| crystal | space group | case | method | remark | result | measured |
|---|---|---|---|---|---|---|
| rhombohedral Ir4Cu3 | #146 | at 10 GPa | r²SCAN | - | length of lattice vector a 6.926 Å; length of lattice vector c 6.464 Å; crystal density 17.80 g/cm3; average nearest-neighbour interatomic distance 2.588 Å; shortest center-to-vertex distance in the Ir coordination polyhedron 2.602 Å; maximum first-shell bond length around iridium 2.649 Å | - |
| tetragonal Au4Zn2Al | #139 | - | optB86b-vdW | - | ΔEf -0.21 eV/atom | - |
| cubic perovskite SrFeO3 | #221 | [001] axis strained uniaxially by +4.5% | TM | - | net spin moment 0.70 μ_B/atom | unstrained SrFeO3 (Pm-3m): saturation moment per atom = 0.7 μB (in a saturating field, 4 K, pulsed-field magnetization along [111]) |
| rhombohedral Ca2PtGaO6 | #148 | at 12 GPa | PBEsol | - | electronic density of states near the Fermi level (within about 0.2 eV) 0.478 states/eV per atom | - |
| rhombohedral MgAl2Se4 | #166 | - | r2SCAN+D3(BJ) | without LO-TO splitting | ω_max(Γ) 483 cm-1 | - |
| RhPt5 | C2/m | - | HSE06 | without LO-TO splitting | ω_max(Γ) 209 cm-1 | - |
| TaRhNi4 | F-43m | -0.75% biaxial strain in the (001) plane | r²SCAN | - | crystal density 12.16 g/cm3; average nearest-neighbour interatomic distance 2.438 Å; shortest center-to-vertex distance in the Rh coordination polyhedron 2.713 Å; maximum first-shell bond length around rhodium 2.844 Å; lattice strain perpendicular to the (001) planes 0.647 % | - |
| cubic ScPtCuIn | #216 | - | HSE06 | - | ΔEf -0.79 eV/atom | - |